According to r2SCAN+rVV10, KCu2OsBr8 (space group P-1) has a volume of 29.1 Å^3/atom. According to r2SCAN, YZrAu (space group P21/m) has a volume of 24.0 Å^3/atom. According to r2SCAN+U+rVV10, monoclinic Ti<sub>2</sub>TlBr<sub>6</sub> (space group C2/m) has a volume of 32.1 Å^3/atom. According to r2SCAN, tetragonal PtRh (space group P4/mmm) has a volume of 14.5 Å^3/atom. According to r2SCAN, orthorhombic Al<sub>4</sub>PdLa (space group Pmma) has a volume of 19.4 Å^3/atom. According to r2SCAN, orthorhombic TaYO<sub>4</sub> (space group Cmc2<sub>1</sub>) has a volume of 13.1 Å^3/atom. Experimentally, TaYO4 (P2/c) has a volume of 12.25 Å³/atom (diffraction). According to r2SCAN, monoclinic PdAg<sub>2</sub>F<sub>7</sub> (space group C2/c) has a volume of 15.3 Å^3/atom. According to r2SCAN, hexagonal Ni<sub>15</sub>Ca<sub>5</sub>B<sub>4</sub> (space group P6<sub>3</sub>/mmc) has a volume of 12.7 Å^3/atom. Measurements on it find a volume of 13.19 Å³/atom (diffraction). According to r2SCAN, orthorhombic GdLiSi<sub>2</sub> (space group Pnma) has a volume of 18.9 Å^3/atom. According to r2SCAN, YTa4C4 (space group I4/m) has a volume of 13.2 Å^3/atom. According to r2SCAN+rVV10, C16H24CaN6O10S4 (space group P-1) has a volume of 10.1 Å^3/atom. At the r2SCAN+rVV10 level, orthorhombic CuLa<sub>2</sub>CsS<sub>4</sub> (space group Cmcm) shows a volume of 26.9 Å^3/atom. According to r2SCAN, SrCa3Cu2O6 (space group Cm) has a volume of 12.9 Å^3/atom. At the r2SCAN level, hexagonal Pt<sub>2</sub>RhMg<sub>3</sub>Y<sub>3</sub> (space group P-62m) shows a volume of 21.1 Å^3/atom. According to r2SCAN+U+rVV10, triclinic FeCuKBr<sub>5</sub> (space group P1) has a volume of 28.9 Å^3/atom. At the r2SCAN+rVV10 level, tetragonal SnRbCsI<sub>4</sub> (space group I4mm) shows a volume of 49.7 Å^3/atom. According to r2SCAN, NiAu7Zn4 (space group P-1) has a volume of 16.1 Å^3/atom. According to r2SCAN+U, triclinic Fe<sub>3</sub>SnV<sub>2</sub>P<sub>6</sub>O<sub>24</sub> (space group P1) has a volume of 12.2 Å^3/atom. According to r2SCAN, tetragonal InPd<sub>5</sub>Si (space group P4/mmm) has a volume of 15.7 Å^3/atom. According to r2SCAN, LaAuGa4 (space group P21/m) has a volume of 20.1 Å^3/atom. According to r2SCAN, tetragonal Au<sub>4</sub>AgCuPd<sub>2</sub> (space group P4/mmm) has a volume of 16.1 Å^3/atom. According to r2SCAN, Cs4Rb2AuO (space group Cm) has a volume of 65.8 Å^3/atom. According to r2SCAN, triclinic WBa<sub>3</sub>O<sub>6</sub> (space group P-1) has a volume of 17.4 Å^3/atom. At the r2SCAN+rVV10 level, hexagonal AuCeSb (space group P6<sub>3</sub>/mmc) shows a volume of 26.0 Å^3/atom. As measured, it has a volume of 25.56 Å³/atom (295 K, diffraction).